- santarosaite (CuB₂O₄), r2SCAN-optimized structure: DFT (PBEsol) (remark: on the structure from r²SCAN, of the electrons alone, at long wavelengths) refractive index 2.26, birefringence 0.272; vs experimental value: refractive index = 1.75 (at 589 nm), size of the birefringence = 0.0031 (at 800 nm, 293 K, static birefringence at the 1.55 eV probe energy)
- monoclinic Ca2 H2 Mg5 O24 Si8 (C2/m): r2SCAN+D3 (remark: of the electrons alone, at long wavelengths) refractive index 1.62, birefringence 0.0302; vs experimental value: refractive index = 1.61 (tremolite, at 589 nm, single value), size of the birefringence = 0.027 (tremolite, at 589 nm, mean birefringence)
- stibiocolumbite (NbSbO₄): r2SCAN meta-GGA (remark: of the electrons alone, at long wavelengths) refractive index 2.37, birefringence 0.0374; vs experimental value: refractive index = 2.4588 (stibiocolumbite, single crystal, at 589 nm, greatest principal value)
- β-Ga2O3 (C2/m): HSE06 hybrid DFT (remark: of the electrons alone, at long wavelengths) refractive index 1.89, birefringence 0.0369; vs experimental value: refractive index = 1.95 (β, at 589 nm)
- B1 RbF: DFT (PBE) (remark: of the electrons alone, at long wavelengths) refractive index 1.44, birefringence 0.000; vs experimental value: refractive index = 1.396 (at 589 nm, 298 K)
- monoclinic Se3 Zr1 (P2₁/m): r2SCAN0 (remark: of the electrons alone, at long wavelengths) refractive index 2.70, birefringence 0.614
- BaTi5O11 (P21/c): r2SCANh (remark: of the electrons alone, at long wavelengths) refractive index 2.25, birefringence 0.0667
- M-fergusonite SmNbO₄: PBE0 (remark: of the electrons alone, at long wavelengths) refractive index 2.04, birefringence 0.0984
- Mg1 O1: DFT (PBEsol) (remark: of the electrons alone, at long wavelengths) refractive index 1.80, birefringence 0.000; vs experimental value: refractive index = 1.7227 (polycrystal, at 1000 nm, 293 K)
- c-BAs: PBE0 (remark: of the electrons alone, at long wavelengths) refractive index 2.97, birefringence 0.000; vs experimental value: refractive index = 3.29 (at 657 nm, Fabry-Perot interference)
- double perovskite Sr₂AlNbO₆: r2SCAN+D3 (remark: of the electrons alone, at long wavelengths) refractive index 2.06, birefringence 0.000
- tetragonal ZrO₂: revPBE (remark: of the electrons alone, at long wavelengths) refractive index 2.33, birefringence 0.176; vs experimental value: ZrO2 (baddeleyite, P21/c): size of the birefringence = 0.07 (greatest minus least index); ZrO2 (tetragonal, P42/nmc): refractive index = 2.05 (film, visible region, approximate)
- rhombohedral Bi1 Sb1 Se2 Te1 (R3m): PBE+D3 (remark: of the electrons alone, at long wavelengths) refractive index 5.59, birefringence 0.889
- monoclinic Ga2 Mg1 S4 (C2/c): RPBE (remark: of the electrons alone, at long wavelengths) refractive index 2.31, birefringence 0.130
- Al1 As1: PBE0 (remark: of the electrons alone, at long wavelengths) refractive index 2.83, birefringence 0.000; vs experimental value: refractive index = 3.2 (sphalerite, at 540 nm)
- rock-salt BaSe (Fm-3m): r2SCANh (remark: of the electrons alone, at long wavelengths) refractive index 2.14, birefringence 0.000; vs experimental value: refractive index = 2.268 (B1, at 589 nm)